Calculated properties

With hybrid DFT (HSE06), we obtain for MgZr6N (P-1) a density of states within about 0.4 eV of the Fermi level of 0.635 states/eV per atom.

With PBEsol+DMFT, we obtain for monoclinic Fe4Pt2Pd3(100) (C2/m, no. 12) (film thickness 8.0 Å) a largest lasting moment of a d shell in the paramagnet of 2.960 μB and a largest instantaneous moment of a d shell of 3.051 μB.

With DFT (PBEsol), we obtain for orthorhombic Sc3BiTe2(001) (Immm, no. 71) (film thickness 12.4 Å) a work function of 3.36 eV.

With hybrid DFT (HSE06), we obtain for monoclinic In2Al2BAs5 (Cm, no. 8) a formation energy of -0.29 eV/atom.

Calculations on orthorhombic Nb8Fe(001) (Fmmm, no. 69) (film thickness 13.6 Å) with N12 yield a computed band gap of 0.00 eV.

Calculations on a Fe-for-Mg substitution in cubic MgSc3S (Pm-3m, no. 221) (1-in-8 replacement) with BLYP (remark: doubtful: it includes the strain energy of another functional's geometry) yield a substitution energy of 1.03 eV.

With mBEEF, we obtain for cubic Mg3FeO4 (Pm-3m, no. 221) a volume of 9.4 Å³/atom.

Calculations on monoclinic Hf5ZrC4N2 (C2/m, no. 12) with DFT (r2SCAN) yield a formation energy of -1.50 eV/atom.

Calculations on Lu substituting for Hf in HfVS4 (P-3m1) (1 in 6) with DFT (r2SCAN) yield a density of states within about 0.4 eV of the Fermi level of 0.455 states/eV per atom, a spin polarisation near the Fermi level of 72.11 %, a net spin moment of the cell of 6.141 μB and a largest spin moment on one atom of 1.271 μB.

With HISS, we obtain for the (010) surface of Ti2HgBr4 (C2/m) (6.9 Å film) (remark: doubtful: it includes the strain energy of another functional's geometry) a surface energy of 0.07 J/m2.

Calculations on a (110) film of Hf3MoRu2 (about 11 Å thick, with Co for the outermost Ru) with DFT (PBEsol) yield a work function of 4.18 eV.

Calculations on LiCl (F-43m) with DFT (PBEsol) yield a formation energy of -1.87 eV/atom. When LiCl (Fm-3m) is measured, the formation enthalpy is -408.3 kJ/mol (at 298 K).